First-principles data

| Compound | Symmetry | System | Functional | Remark | Result | experimental value |
|---|---|---|---|---|---|---|
| MoFe | No. 221 | - | revPBE | - | largest on-site spin moment 2.198 Bohr magnetons | - |
| Mn2Fe2PbO8 | P21/c | - | PBE+U | - | mean atomic volume 12 Å³ per atom | - |
| MoCo2 | P63/mmc | - | PET-OMat-S (machine-learned potential) | - | GH 108.5 GPa; Young's modulus (Voigt–Reuss–Hill average) 275.3 GPa; elastic tensor component C11 359.6 GPa; elastic tensor component C12 117.6 GPa; elastic tensor component C13 123.3 GPa; elastic tensor component C33 334.4 GPa | - |
| TaVO5 | Pmm2 | +3% shear strain between [010] and [001] | MACE-MPA-0 (machine-learned potential) | - | elastic strain energy 2.088 meV per atom; shearing stress 1.662 GPa | - |
| L21 MnCo2Ge | - | - | DFT (r2SCAN) | - | mean atomic volume 12 Å³ per atom | - |
| Si8C3Ge5 | No. 8 | biaxially strained by +2.4% in the (001) plane, cell otherwise fixed | DFT-PBEsol | doubtful | elastic strain energy 14.82 meV per atom | - |
| Ge3Si | No. 164 | biaxially strained by +2% in the (11-20) plane, cell otherwise fixed | PET-OMAD-S (machine-learned potential) | without LO-TO splitting | highest-frequency Γ mode without LO–TO splitting 372 cm⁻¹ | - |
| Ta6ZrC7 | No. 166 | +2% uniaxial strain parallel to [0001] | DFT (r2SCAN) | - | mean density of states in a window of roughly ±0.4 eV centred on EF 0.285 states/eV per atom | - |
| HfZrTi2Se8 | P422 | - | DFT-PBEsol | - | ΔHf -0.9 eV/atom | - |
| Sn2CdO3 | No. 12 | +2.4% strain along [010], no Poisson relaxation | r2SCAN+D3(BJ)-ATM | - | direction-averaged hole mass mh (harmonic mean) 1.442 m_0; elastic strain energy 5.255 meV per atom; uniaxial normal stress (compression negative) 3.938 GPa | - |
| LiFeP2O7 | P21 | -2% uniaxial strain along [001] | SevenNet-l3i5 (machine-learned potential) | not the ground state | mean atomic volume 12 Å³ per atom | unstrained LiFeP2O7 (P21): volume 11.60 Å³/atom (diffraction) |
| Rh4Nb2TaTi | No. 38 | - | DFT-PBEsol | - | ΔHf -0.5 eV/atom | - |
| WMo7Ir5Pt3 | Pm | - | MACE-MPA-0 (machine-learned potential) | - | GH 161.0 GPa; Young's modulus (Voigt–Reuss–Hill average) 414.0 GPa; νH 0.286; isotropic aggregate VP 5.688 km s⁻¹; S-wave velocity of the polycrystalline material 3.114 km s⁻¹; Debye temperature (elastic) 419.0 K | - |
| Zn2KBO3Cl2 | No. 155 | under biaxial strain of -0.8% in the (0001) plane | DFT-PBEsol | - | elastic strain energy 1.033 meV per atom | - |
| Ga3PSb2 | Imm2 | -3.6% biaxial strain in the (010) plane | DFT-PBEsol | - | mean atomic volume 24 Å³ per atom | - |
| lithium hexafluoroarsenate | No. 148 | - | DFT-PBEsol | - | density 3.400 g/cc; mean nearest-neighbour distance 1.793 Å; unit cell dimension a 5.021 Å; lattice parameter c 13.14 Å; average of the 6 shortest interatomic distances from the As site 1.759 Å | a = 5.016, c = 13.028 Å (powder XRD) |